In the lab, Pt2 Ta1 (Cmcm) shows a volume of 15.90 Å³/atom (diffraction).
Q: What does revTPSS give for Pt2 Ta1 (Fd-3m)?
A: The atomic volume is 16.2 Å³ per atom.

Q: What does HSE give for Ca2 O4 Pt1 (Cmmm) (at 3 GPa)?
A: The atomic volume is 14.1 Å³ per atom.

Task: estimate the r²SCAN+rVV10 result for Nb2 S3 Se3 V1 (P3m1) (on the lattice of TaNb2S3Se3).
Answer: calculated Eg 0.00 eV

Q: What does TM give for CrPd2Rh (P4/mmm) (remark: doubtful: it includes the strain energy of another functional's geometry)?
A: The formation energy from the elements is 0.00 eV atom⁻¹.

Task: estimate the PET-OMat-S (machine-learned potential) result for Ag1 Au1 Pd2 Sn4 (P-3m1) (+0.5% uniaxial strain along [0001]).
Answer: atomic volume 22.4 Å³ per atom

Q: What does PET-OMat-S (machine-learned potential) give for Pd5 Ti3 (P4/mmm) (-1.2% uniaxial strain along [100])?
A: The strain-induced change in total energy is 0.086 meV atom⁻¹ and the uniaxial stress σ (positive in tension) is -0.146 GPa.

Task: estimate the r²SCAN result for Pt1 S6 Se2 Zr3 (R-3m) (+1.6% uniaxial strain along [0001], other dimensions held).
Answer: strain-induced change in total energy 1.385 meV atom⁻¹ and uniaxial stress σ (positive in tension) 1.262 GPa

Task: estimate the SOGGA result for Cd2 P4 Sr3 (C2/m).
Answer: calculated Eg 0.00 eV

Task: estimate the PET-OMat-S (machine-learned potential) result for Ir1 Rh3 W4 (Fmm2) (remark: without LO-TO splitting).
Answer: ω_max(Γ) 236 1/cm

Task: estimate the r²SCAN result for La1 Mn1 N1 Si1 (P4/nmm) (spins alternating (110) planes).
Answer: magnetic moment 0.00 μB/atom

Task: estimate the r²SCAN+D3(BJ) result for C6H22Br4N2Sn (P-1) (at 2 GPa) (remark: without LO-TO splitting).
Answer: ω_max(Γ) 3213 1/cm

Task: estimate the AM05 result for Mg4 Mn1 S1 Te4 (I-4).
Answer: largest local spin magnetic moment μ_spin 4.228 Bohr magnetons

Task: estimate the GGA-PBEsol result for In1 Y2 Zn1 (Amm2).
Answer: formation energy from the elements -0.42 eV atom⁻¹

Q: What does r²SCAN give for Ir1 Sn4 (Ccce) (+2% uniaxial strain along [001])?
A: The maximum first-shell Ir–neighbour separation r_max is 2.784 Å and the mean transverse strain ε_trans is -0.508 %.

Task: estimate the PET-OMat-S (machine-learned potential) result for PbHgS2 (P4/mmm).
Answer: atomic volume 25.6 Å³ per atom

Q: What does r²SCAN give for ordered YTa0.5Nb0.5O4 (P2) (remark: doubtful)?
A: The effective mass of electrons is 3.79 mₑ.